RuPtP(110) surface (F-43m, cubic), thickness t = 15.7 Å
functional: r²SCAN+SOC
remark: doubtful
density of electronic states g(E) within roughly 0.2 eV on either side of the Fermi level: 0.472 states/eV per atom

La2Pt3NiGa4 (P-4m2, tetragonal), neutral antisite Ni on the Pt sublattice (Ni_Pt) (4-fold site), 30-atom supercell, referenced to the pure elements
functional: WC
remark: doubtful: it includes the strain energy of another functional's geometry
energy of formation: 1.0 eV

Bi8Te3 (C2/m, monoclinic)
functional: HSE03
theoretical HOMO-LUMO gap: 0.050 eV

Ga4NP3 (R3m, rhombohedral), P-site Sb (Sb_P) (site 2 of 3), substituted fraction x = 1/12
functional: DFT (LDA)
remark: doubtful: it includes the strain energy of another functional's geometry
ΔE_sub: 1.5 eV

post-perovskite calcium iridate
functional: r²SCAN+SOC
net magnetic moment μ: 0.2 μ_B/atom
lab value: saturation moment per atom 0.008 μB (polycrystal, 5 K, SQUID magnetometry)

ScGaAl (P-6m2, hexagonal), Sc-site Ta (Ta_Sc), substituted fraction x = 1/12
functional: SOGGA
remark: doubtful
ΔE_sub: 1.6 eV

Nb2Al3(100) surface (C2/m, monoclinic), thickness t = 10.4 Å
functional: DFT (LDA)
remark: doubtful: it includes the strain energy of another functional's geometry
surface energy: 2.0 J m⁻²

Ti3SnH (Pm-3m, cubic)
functional: DFT-r2SCAN
lattice parameter a: 4.161 angstrom

Hf4NbCN4 (R3m, rhombohedral), neutral H at an interstitial site (H_i), 30-atom supercell, referenced to the pure elements
functional: DFT-r2SCAN
energy of formation: 1.4 eV

In3GaAl4N8 (P3m1, trigonal), neutral interstitial Ga (Ga_i), 48-atom supercell, referenced to the pure elements
functional: DFT-r2SCAN
energy of formation: 5.5 eV

manganese aluminum boride (P4/mbm, tetragonal), Mn-site Re (Re_Mn), substituted fraction x = 1/12
functional: DFT-r2SCAN
remark: doubtful: it includes the strain energy of another functional's geometry
ΔE_sub: 0.2 eV

RhCu5(10-10) surface (R32, rhombohedral), thickness t = 6.4 Å
functional: DFT-HSE06
theoretical band gap: 0.0 eV

L12 TiPt3 (Pm-3m, cubic)
functional: DFT (LDA)
density of electronic states g(E) within roughly 0.2 eV on either side of the Fermi level: 0.457 states/eV per atom
average band velocity magnitude at E_F: 2.482 10⁵ m/s

ZnWO4 (P2/c), Fe substituting for W, 1 in 4
functional: DFT-r2SCAN
total spin magnetic moment of the cell: 2 μ_B
highest spin moment of any atom: 1.959 μ_B

Ag2Al2SSe3(100) surface (C2, monoclinic), thickness t = 10.8 Å
functional: DFT-r2SCAN
electron affinity: 4.4 eV

Zr2Ti3Ni2 (C2/m, monoclinic)
functional: DFT-HSE06
remark: doubtful: it includes the strain energy of another functional's geometry
formation enthalpy: -0.2 eV per atom